First-principles data

Within an optimally tuned hybrid, NaClO4·H2O (Pna21) is found to have a calculated energy band gap of 11.00 eV.

the sodium tin vanadium oxide NaSnVO4 (Imma, orthorhombic) was studied in DFT-HSE06, where its calculated energy band gap equals 2.80 eV.

Within DFT-HSE06, NbSeBr (C2/m, monoclinic) is found to have a calculated energy band gap of 0.93 eV.

the lithium barium aluminum antimonide LiBaAlSb2 (P3m1, trigonal) was studied in DFT-HSE06, where its calculated energy band gap equals 0.26 eV.

Within DFT-r2SCAN, Be4PO2N3 (Cmc21, orthorhombic) is found to have a calculated energy band gap of 6.36 eV.

Within DFT-HSE06, the cadmium zinc sulfide CdZn3S4 (P-43m, cubic) is found to have a calculated energy band gap of 2.94 eV. Experimentally, Cd0.25Zn0.75S (alloy, P63mc) has a band gap of 3.2 eV (film, optical absorption).

Within DFT-HSE06, the lead cadmium oxide PbCdO2 (P3121, trigonal) is found to have a calculated energy band gap of 2.08 eV.

Li4PbO4 (lithium orthoplumbate) (Cmcm, orthorhombic) was studied in an optimally tuned hybrid with spin-orbit coupling, where its calculated energy band gap equals 3.83 eV.

Within an optimally tuned hybrid with spin-orbit coupling, Rb2SnO3 (rubidium stannate) (Cmcm, orthorhombic) is found to have a calculated energy band gap of 5.15 eV.

Within DFT-HSE06, Ag2HgSiTe4 (I-42m, tetragonal) is found to have a calculated energy band gap of 0.68 eV.

Within DFT-r2SCAN, the strontium beryllium fluoride SrBe2F6 (P2, monoclinic) is found to have a calculated energy band gap of 8.52 eV.

Within DD-r2SCANH with spin-orbit coupling, Rb2PbCl6 (Fm-3m) is found to have a calculated energy band gap of 3.64 eV.

Within DFT-HSE06, the cesium cadmium iodide Cs3CdI5 (I4/mcm, tetragonal) is found to have a calculated energy band gap of 3.82 eV.

Within DFT-HSE06, BeB2O4 (Iba2, orthorhombic) is found to have a calculated energy band gap of 8.68 eV.

KAlSiO4 (P63, hexagonal) was studied in DD-r2SCANH, where its calculated energy band gap equals 8.97 eV.

the potassium lithium indium antimonide K2LiInSb2 (Ibam, orthorhombic) was studied in DFT-PBE, where its calculated energy band gap equals 0.45 eV.

Within DFT-r2SCAN, Be7BP3 (R3m) is found to have a calculated energy band gap of 0.31 eV.

Within DFT-HSE06, LiGaO2 (lithium gallate) (P41212, tetragonal) is found to have a calculated energy band gap of 5.12 eV. In the lab, LiGaO2 (Pna21) shows a band gap of 5.6 eV (powder, optical band gap).

ScCr(BO3)2 (R-3) was studied in DFT-r2SCAN, where its calculated energy band gap equals 2.73 eV.

Within DD-RSH-CAM with spin-orbit coupling, LuI3 (lutetium iodide) (R-3, rhombohedral) is found to have a calculated energy band gap of 4.65 eV. Experimentally, it has a band gap of 4.2 eV.

I (iodine) (Cmcm, orthorhombic) was studied in DFT-HSE06, where its calculated energy band gap equals 1.58 eV. In experiments on I (phase not stated), the band gap is 1.3 eV (approximate).

Within DFT-HSE06, CsScHfO4 (P-1) is found to have a calculated energy band gap of 5.45 eV.

MgScO2Cl (P2/m, monoclinic) was studied in r2SCAN+U, where its calculated energy band gap equals 4.60 eV.

AgCuGeTe3 (Cc, monoclinic) was studied in DFT-HSE06, where its calculated energy band gap equals 0.24 eV.